DFT results

Formula	Space group	System	measured	Functional	Remark	Result
orthorhombic bismuth indium telluride Bi3InTe6	Cmc21	neutral interstitial H atom (H_i), pure-element reservoirs, 40-atom supercell	-	optPBE-vdW	doubtful: it includes the strain energy of another functional's geometry	E_form 0.57 eV
beta-disodium disulfide	-	-	density 2.05 g/cm³ (β, Li2O2 type), a = 4.494, c = 10.228 Å (X-ray rotation and powder photographs)	DFT (PBEsol)	-	density 2.119 g/cm3; average nearest-neighbour interatomic distance 2.512 angstrom; lattice parameter a 4.456 angstrom; lattice parameter c 10.04 angstrom; average distance between each S atom and its closest neighbour 2.158 angstrom
monoclinic lanthanum yttrium arsenide LaY5As6	C2/m	(010) surface plane, thickness t = 18.5 Å	-	r2SCAN meta-GGA	-	surface energy σ 1.48 J/m2
trigonal magnesium beryllium zinc telluride MgBeZn2Te4	P3m1	(11-20) surface plane, thickness t = 8.5 Å	-	r2SCAN meta-GGA	-	ionization energy 5.69 eV
ScIrBi	F-43m	-	-	r2SCAN meta-GGA	-	lattice parameter a 6.449 angstrom; density 11.05 g/cm3; average nearest-neighbour interatomic distance 2.792 angstrom; minimum atomic pair distance r_min 2.792 angstrom
rhombohedral diyttrium triselenide	R-3c	(10-11) surface plane, thickness t = 8.8 Å	-	r2SCAN meta-GGA	-	surface energy σ 0.33 J/m2
hexagonal VRh3 intermetallic	P63/mmc	neutral interstitial N atom (N_i), supercell size: 24 atoms, chemical potential limit: V-rich	-	r2SCAN+SOC	-	E_form 0.96 eV
tetragonal cadmium zinc telluride CdZn4Te5	I-4	neutral Te self-interstitial (Te_i), periodic cell with 30 atoms	-	HSEsol	-	calculated widest DOS gap near the Fermi level E_F 1.744 eV; calculated energy of the lowest unoccupied state relative to the highest occupied state 1.744 eV
CaPd2GeP	Fmm2	-	-	rev-vdW-DF2	-	density of electronic states g(E) within roughly 0.4 eV on either side of the Fermi level 0.468 states/eV per atom
tetragonal copper zirconium phosphide CuZrP2	P4/nmm	(100) surface plane, thickness t = 8.9 Å	-	DFT (PBEsol)	doubtful	density of electronic states g(E) within roughly 0.2 eV on either side of the Fermi level 0.375 states/eV per atom
Ti2TaMo3 intermetallic	-	(110) surface slab, ~9 Å thick, outermost Ti replaced by W	-	HSE06 hybrid DFT	-	work function φ 4.75 eV
trigonal calcium magnesium sulfide Ca2MgS3	P-3m1	(11-20) surface plane, thickness t = 9.7 Å	-	DFT-LDA	-	E_vac − E_CBM 2.70 eV
rhombohedral Ga2SeS	R3m	2D slab, number of layers: 2	-	HSE06@PBE	doubtful	E_vac − E_CBM 3.33 eV
BaPt4Al4	I4/m	(100) surface, 8.7 Å film	-	DFT (PBEsol)	-	work function φ 4.40 eV
monoclinic indium sulfide In2S5	C2/m	-	-	MS-PBEl	doubtful: it includes the strain energy of another functional's geometry	formation enthalpy -0.12 eV/atom
trigonal WMoRu6 intermetallic	P-3m1	(10-11) surface plane, thickness t = 8.3 Å	-	HSE06 hybrid DFT	-	density of electronic states g(E) within roughly 0.2 eV on either side of the Fermi level 0.693 states/eV per atom
orthorhombic LaIrZn intermetallic	Pnma	(010) surface plane, thickness t = 8.3 Å	-	HSE03	-	calculated band gap 0.00 eV
trigonal MgY2Rh3 intermetallic	P-3m1	Ir substitutional on Rh (Ir_Rh) (next to 4 Mg and 4 Y), 1/18 substitution	-	DFT (PBEsol)	-	ΔE_sub 0.33 eV
monoclinic magnesium cadmium zinc oxide MgCd2ZnO4	Cm	N substitutional on O (N_O) (site 6 of 8), x_N = 6.25%	-	r2SCAN meta-GGA	-	net spin magnetization integrated over the cell 1 μB; largest single-site spin moment (m_max) 0.646 μB
SrMgGa4 intermetallic	-	(10-10) surface slab, ≈12-Å-thick layer with the outermost Ga substituted by Pb, indices in the ordered crystal's lattice basis	-	r2SCAN meta-GGA	-	work function φ 4.01 eV
trigonal titanium niobium tungsten nitride Ti3Nb2W2N7	P3m1	-	-	HSE06 hybrid DFT	-	formation enthalpy -1.16 eV/atom
tetragonal nickel tantalum oxide NiTaO4	I41md	(110) surface plane, thickness t = 4.6 Å	-	N12-SX	-	magnetic moment 0.17 μ_B/atom
CaCdPH	P63mc	Sc substituting for Ca, 1 in 8	-	optB86b-vdW	doubtful: it includes the strain energy of another functional's geometry	ΔE_sub 1.34 eV
TiIn2	Cmmm	(010) surface, 13.1 Å film	-	HSEsol+SOC	-	density of electronic states g(E) within roughly 0.2 eV on either side of the Fermi level 0.351 states/eV per atom